DFT results

orthorhombic CoNi4Si10 [Immm], +1.2% biaxial strain in the (001) plane; PET-OMat-S (machine-learned potential); volume per atom: 13.3 A^3/atom
tetragonal Pb2CdSn3Te6 [P4/mmm], +1% uniaxial strain along [110]; optB86b-vdW; volume per atom: 32.5 A^3/atom
tetragonal Sr2LaTaO6 [P4/mmm]; MACE-MPA-0 (machine-learned potential); volume per atom: 16.5 A^3/atom
hexagonal YNi4B [P6/mmm], +2.4% biaxial strain in the (10-10) plane; PET-OMAD-S (machine-learned potential); energy relative to the unstrained structure: 12.60 meV atom⁻¹; average in-plane normal stress (+ tensile, − compressive): 6.911 GPa
L10 NiFe [P4/mmm], at 1.5 GPa; MACE-MPA-0 (machine-learned potential); volume per atom: 11.3 A^3/atom [measured: NiFe (P4/mmm) at ambient pressure: volume = 11.49 Å³/atom (diffraction)]
hexagonal Ni2Cu2CdGe [P-6m2]; GGA-PBE; lattice constant a: 4.271 Å; c-axis length: 5.148 Å; volumetric mass density: 8.771 g/cm^3; mean nearest-neighbour distance: 2.488 Å
cubic Ni2AgSn [Fm-3m], +1.2% biaxial strain in the (110) plane; LDA; DOS near E_F (about ±0.2 eV): 0.566 states/eV per atom; average v_F: 6.148 10⁵ m/s
Ta3Nb3Ge2 [R32]; GGA-PBEsol; DOS near E_F (about ±0.2 eV): 1.213 states/eV per atom
orthorhombic HfNbVIrO8 [Pmmm]; r²SCAN (remark: doubtful: it includes the strain energy of another functional's geometry); formation energy from the elements: -2.51 eV/atom
Si3Ge2Sn [P3m1], +2.25% uniaxial strain along [1-100], other dimensions held; GGA-PBEsol; energy relative to the unstrained structure: 4.649 meV atom⁻¹; uniaxial stress (tension positive): 2.928 GPa
PbBe2Ge2 [P4/nmm], +4.5% uniaxial strain along [100]; GGA-PBEsol; volume per atom: 16.9 A^3/atom
Ta2O5 [Cmmm], +0.8% uniaxial strain along [010]; GGA-PBEsol; volume per atom: 13.9 A^3/atom [measured: unstrained Ta2O5 (Pmmm): volume = 12.73 Å³/atom (diffraction)]
cubic Co3NiFe4 [Im-3m], -4.5% uniaxial strain along [001]; MACE-MPA-0 (machine-learned potential); energy relative to the unstrained structure: 10.64 meV atom⁻¹; uniaxial stress (tension positive): -6.725 GPa
trigonal AuPdSnBi [P3m1]; GGA-PBE; calculated electronic band gap: 0.00 eV
tetragonal La2ScAlO6 [P4/mmm]; LDA; volume per atom: 11.6 A^3/atom
BaPb3Al2Bi2O12 [I4mm]; r2SCAN+rVV10 (remark: doubtful); DOS near E_F (about ±0.4 eV): 0.053 states/eV per atom